Calculated properties

a BaGa4O7(0001) slab [P6_3/m, #176] (terminated by BaO over Ga and, on the other side, terminated by Ga over 3 O) was studied in DFT (r2SCAN), where its mean surface energy equals 1.08 J/m², its filled surface states above valence top equals 0.31 eV and its mean tensile surface stress averaged over directions equals 0.8 N/m.
low-temperature rhombohedral GaMo4S8 was studied in DFT (r2SCAN), where its volume equals 18 Å³ per atom. In the lab, GaMo4S8 (F-43m) shows a volume of 17.77 Å³/atom (diffraction).
The point defect La(Zr) in O2Zr [Pca2_1, #29] was studied in hybrid DFT (HSE06), where its emission width at 300 K (electron capture at charge 0) equals 0.82 eV.
Within r2SCAN+rVV10, I7Nb3Te [P6_3mc, #186] is found to have an exfoliation energy of 18.0 meV/Å², an exfoliation energy of 83 meV/atom, a layer step in vacuum level of 0.66 eV, a layer thickness between outermost nuclei of 3.94 Å and a layer strain when freed of 0.0 %.
The point defect V(Li) in AlH8LiN4 [P2_1/c, #14] (chemical potentials set by the host's decomposition products) was studied in r2SCAN+rVV10 with HSE06 band edges (remark: further charges may be stable), where its formation energy with Fermi level at valence band top (charge 0) equals 2.67 eV and its formation energy with Fermi level at valence band top (charge -1) equals 4.87 eV.
a Hf2NiRuSb2(101) slab [I-42d, #122] (terminated by HfSb over Ru, HfSb and Ru, from the bulk band edges) was studied in DFT (r2SCAN), where its electron affinity equals 3.7 eV.
Within r2SCAN+rVV10, Te3V [Cmcm, #63] is found to have a states at Fermi level with spin-orbit coupling of 0.40 per eV per atom.
Within r2SCAN+rVV10 with HSE06 band edges, the point defect Tm(In) in BaIn2Se4 [Fddd, #70] (32h position, fractional coordinates 0.09, 0.3, 0.25, optimal growth conditions for forming this defect) is found to have a formation energy with Fermi level at valence band top (charge 0) of 0.94 eV, a formation energy with Fermi level at valence band top (charge -1) of 3.95 eV and a formation energy with Fermi level at valence band top (charge -2) of 6.11 eV.
Within hybrid DFT (HSE06), the V(O)–N(O) center in GaInO4Zn [P2/m, #10] (atomically ordered alloy) is found to have a metastable transition level above valence band (+3/+2) of 0.42 eV, a metastable transition level below conduction band (+3/+2) of 2.57 eV, a metastable transition level above valence band (+1/0) of 2.97 eV, a metastable transition level below conduction band (+1/0) of 0.02 eV, a metastable transition level above valence band (0/-1) of 2.76 eV and a metastable transition level below conduction band (0/-1) of 0.22 eV.
Within hybrid DFT (HSE06), the point defect Dy(Hf) in CdI2-type HfS2 (remark: 4f levels left out) is found to have a transition level above valence band (0/-1) of 0.03 eV and a transition level below conduction band (0/-1) of 1.85 eV.
Within hybrid DFT (HSE06), the point defect O(i) in Hf3O8Sn [P2, #3] (remark: further charges may be stable) is found to have a transition level above valence band (+3/+2) of 0.41 eV, a transition level below conduction band (+3/+2) of 5.10 eV, a transition level above valence band (+2/0) of 0.81 eV, a transition level below conduction band (+2/0) of 4.70 eV, a transition level above valence band (0/-2) of 2.74 eV and a transition level below conduction band (0/-2) of 2.76 eV.
The As–vacancy pair moving on the C sublattice in C (diamond-cubic, -1 charge state) was studied in RPA+ on r2SCAN's orbitals (remark: r2SCAN's barrier changed by -0.77 eV from the smaller supercell to the larger, so it may not be converged in the cell's size; r2SCAN's own value at that k-point differs by 0.66 eV from that with the cell's usual sampling, so the defect's levels disperse or its state differs; this method missed its lab check), where its migration barrier (in all three dimensions) equals 8.60 eV.
an O12Y4Zr3(21-3) slab [P-1, #2] (terminated by Y2ZrO6 over Zr) was studied in DFT (r2SCAN), where its surface energy equals 1.4 J/m².
Within DFT (r2SCAN), As2Ba2Mn2O [C2/m, #12] is found to have a formation energy of -1.5 eV per atom.
a gamma-GaSe(0001) slab (terminated by Se over Ga, from the bulk band edges) was studied in r2SCAN+rVV10, where its ionization potential equals 5.3 eV. In experiments on GaSe (phase not stated), the ionisation energy is 5.4 eV.
Within r2SCAN with HSE06 band edges, interstitial Ag in alpha-AgGaO2 [R-3m] (in equilibrium with the phases into which the crystal would decompose) is found to have a formation energy with Fermi level in mid gap of 3.27 eV.